Crystal; Space group; System; observed; Method; Result
Mg2CdZnO4; R-3m; -; -; DFT-LDA; "elastic constant C33 326.2 GPa; elastic constant C44 88.59 GPa; Poisson's ratio (Hill average) 0.274; longitudinal speed of sound in a polycrystal 7.129 km/s; transverse speed of sound in a polycrystal 3.978 km/s; elastic Debye temperature 611.9 K"
GaBiS4; #65; -; -; HSE; volume 22.9 Å³ per atom
Cu2AsTe; #187; on the lattice of Pd2AsTe; -; PBEsol+DMFT; calculated band gap 0.00 eV
fluorite-type nickel disilicide; -; +3.6% biaxial strain in the (111) plane, other dimensions held; unstrained NiSi2 (Fm-3m): resistivity 50 μΩ cm (295 K); r²SCAN; resistivity at 300 K 12.2 μΩ cm
Hf2GaN; #194; +1% uniaxial strain along [1-100]; -; DFT-LDA; calculated band gap 0.00 eV
dititanium nitride; #166; -; Ti2N (P42/mnm): formation enthalpy -397.4 kJ/mol (handbook value quoted as experimental); r²SCAN; energy of formation -1.40 eV per atom
Ba4PoTe3; #221; +2.4% biaxial strain in the (001) plane, other dimensions held; -; B3LYP; calculated band gap 2.73 eV
NaLiRaSnSe4; #82; +3.6% uniaxial strain along [001]; -; PET-MAD-S 1.6 (machine-learned potential); volume 30.4 Å³ per atom
ordered Hf0.5Zr0.5O2; #119; at 10 GPa; -; PET-OMat-S (machine-learned potential); "mean lattice thermal conductivity at 300 K 7.789 W/(m K); lattice thermal conductivity across the c axis at 300 K 9.947 W/(m K); lattice thermal conductivity along the c axis at 300 K 3.472 W/(m K); mean lattice thermal conductivity at 300 K with a single isotope of each element 7.818 W/(m K)"
GaPOS3; #1; +1.2% uniaxial strain along [001]; -; r²SCAN; "longest distance from S to its first shell of neighbours 2.287 Å; mean transverse strain -0.205 %"
titanium orthosilicate; #186; -; -; GGA-PBEsol; mean electron mass 2.76 electron masses
ZrSn3S7Se; #156; -; -; rVV10; lowest optical phonon at the zone centre (negative if imaginary) 18.53 cm⁻¹
Ag2Te2Se; C2/m; +3.6% shear strain between [100] and [010]; -; r²SCAN; "density of states within about 0.2 eV of the Fermi level 0.534 states/eV per atom; energy relative to the unstrained cell 0.432 meV/atom; shear stress 0.165 GPa"
rhombohedral KNbO3; R3m; +4.5% shear strain between [11-20] and [1-100]; -; HSE; "calculated smallest direct gap 4.572 eV; energy relative to the unstrained cell 6.158 meV/atom; shear stress 3.279 GPa"
K3InBr4; I4/mmm; +2.4% biaxial strain in the (001) plane; -; r2SCAN+SOC; volume 37.7 Å³ per atom
RuCu; I41/amd; -; -; GGA-PBEsol; volume 12.4 Å³ per atom